First-principles data

| crystal | symmetry | case | theory | remark | result | experiment |
|---|---|---|---|---|---|---|
| Hg3Zn4Se7 | R3 | - | DD-PBE0 | - | calculated lowest direct bandgap 0.898 eV | - |
| Pb2Nb2O7 | C2/m | on the lattice of Sn2Nb2O7 | DD-r2SCANH+SOC | - | calculated lowest direct bandgap 4.191 eV | - |
| BeZn2CdSe4 | No. 111 | - | GLLB-SC | - | calculated lowest direct bandgap 2.515 eV | - |
| KRbNaInF6 | F-43m | - | r2SCAN | - | calculated lowest direct bandgap 6.456 eV | - |
| HgZn2Te3 | Imm2 | - | optB88-vdW | - | calculated lowest direct bandgap 0.201 eV | - |
| Ba2SrAs2 | P-3m1 | +1.5% biaxial strain in the (0001) plane, other dimensions held | M06 | - | calculated lowest direct bandgap 1.625 eV | - |
| LiYSe2 | No. 164 | - | M06 | - | calculated lowest direct bandgap 3.934 eV | - |
| MgY2HfO6 | No. 148 | fixed MgLa2HfO6 cell | r2SCAN | - | calculated lowest direct bandgap 4.808 eV | - |
| ordered K2NaP0.5As0.5 | No. 187 | - | HISS | - | calculated lowest direct bandgap 1.112 eV; orientationally averaged effective hole mass (harmonic average) 0.816 m_e; polycrystalline shear modulus in the Voigt-Reuss-Hill approximation 11.98 GPa; Hill-averaged Young's modulus 29.54 GPa; elastic stiffness constant C11 38.64 GPa; elastic stiffness constant C12 12.27 GPa | - |
| ordered BaTeSe0.5S0.5 | No. 1 | under biaxial strain of +2.4% in the (001) plane, other dimensions fixed | GW (G0W0 from r2SCAN) | - | calculated lowest direct bandgap 2.228 eV | - |
| ordered Sn0.2Ge0.8Se0.8Te0.2 | No. 160 | under biaxial strain of +1.5% in the (0001) plane, other dimensions fixed | HSE06 | - | calculated lowest direct bandgap 0.796 eV; total energy per atom referenced to zero strain 4.032 meV atom⁻¹; average in-plane stress (tensile positive) 1.666 GPa | - |
| B20 RuGe | P213 | -3% uniaxial strain along [001] | LAK | doubtful: the gap is so narrow that the bands may be crossed or inverted | calculated lowest direct bandgap 0.310 eV | unstrained RuGe (B20 cubic, P213): band gap = 0.15 eV (ceramic, electrical resistivity) |
| ScAgS2 | No. 5 | - | WC | - | calculated lowest direct bandgap 1.665 eV | - |
| GaAl5PAs5 | No. 156 | +1.2% (0001) biaxial strain | DD-r2SCANH | - | calculated lowest direct bandgap 2.191 eV | - |
| CaCd2Ga2N4 | No. 8 | - | GW (G0W0 from r2SCAN) | - | calculated lowest direct bandgap 0.926 eV | - |
| Al3B2P3As2 | No. 160 | -0.75% (0001) biaxial strain | HSE06 | - | calculated lowest direct bandgap 1.383 eV; total energy per atom referenced to zero strain 1.325 meV atom⁻¹; average in-plane stress (tensile positive) -1.619 GPa | - |